DFT results

KPb7Mo8O32 [P-4, no. 81] by HSE06 -> V/N 15.0 Å³/atom
Hf3Zr2Hg2C2N2 [R-3m], (0001) surface by GGA-PBEsol -> γ_surf 1.00 J/m²
NiPd3Cu2In2 [Fmmm, no. 69], (101) face, spin-paired calculation by r²SCAN -> work function φ 4.47 eV
cubic Heusler Ni2MnGa by r²SCAN -> maximum magnetic moment on an individual atom 3.66 μB, magnetization 1.16 T, Fermi-level spin polarization magnitude 58 %, lowest energy among non-FM spin configurations, referenced to FM 41 meV per magnetic atom; vs expt.: ordered moment = 3.84 μB (L2_1 austenite, for Mn, neutron diffraction), saturation magnetisation = 0.603 T (Heusler, 290 K)
ordered SnTe0.5Se0.5 [Pmc2_1, no. 26], scheme: MBD-FI, parts: layers by HSE06+TS (on r2SCAN+rVV10's structures) -> HSE06+TS exfoliation energy 30.2 meV Å⁻²
Ca3Al2Ge3O12 garnet, (110) face by r²SCAN -> γ_surf 1.55 J/m²
BaPbO2 [C2/c, no. 15] by r²SCAN -> theoretical smallest direct band-gap energy Eg,dir 2.18 eV
Co2TaGe [I4/mmm, no. 139], (102) face by r²SCAN -> γ_surf 2.13 J/m²
Hf2N2Po [P2_1/m, no. 11] by r²SCAN -> V/N 18.7 Å³/atom
Sc2ZrN2 [P-3m1, no. 164] by r2SCAN+rVV10 -> formation energy from the elements -1.75 eV/atom
K2Bi(BO3)(CO3) [R-3m, no. 166] by r2SCAN+rVV10 -> formation energy from the elements -1.96 eV/atom
Sc6Al4N3 [P4/mmm, no. 123] by r²SCAN -> elastic shear modulus 85 GPa, elastic modulus (E) 204 GPa
K2Pt3Cu [R-3m, no. 166] by a learned potential, on a structure that the potential relaxed and DFT didn't -> volume after relaxation with a machine-learning interatomic potential instead of DFT 18.79 Å³/atom, energy of formation ΔEf from a machine-learned interatomic potential at the geometry optimized with that potential rather than DFT -0.028 eV/atom, MLP-predicted formation energy with respect to competing phases for a structure relaxed by the MLP only, without DFT 96 meV/atom
SrCa2AlO4F [I4/mcm, no. 140], site: Sr by PBEsol ΔSCF, scaled to measurement -> estimated energy of the first Ce³⁺ 4f–5d absorption band 4.53 eV
CaV2O4 [Fddd, no. 70], neutral vanadium monovacancy by r2SCAN+U -> change in net magnetic moment per vacancy 3 μB
Ba3(AsO4)2 [R-3m, no. 166] by r²SCAN -> ε(0) 18.5
CoNiBeSi [P4mm, no. 99] by r²SCAN -> bulk modulus K 215 GPa
Mg27TeSe26 [F-43m, no. 216], (331) face by r²SCAN (remark: may be polar) -> γ_surf 0.70 J/m²
SrHfF6 [Fm-3m, no. 225] by HSE06 -> theoretical band-gap energy 9.28 eV
HgInP2 [I-42m, no. 121] by r2SCAN+rVV10 -> theoretical band-gap energy 0.00 eV
Sn3O4 [P42/mbc] by HSE06 -> V/N 16.8 Å³/atom
Rh3GaAs [P4/nmm, no. 129] by r²SCAN -> V/N 14.8 Å³/atom
ScTi3N2 [P6_3/mmc, no. 194], (10-10) face by r²SCAN -> γ_surf 1.85 J/m²
CoPt2 [P63/mmc] by r²SCAN -> formation energy from the elements -0.08 eV/atom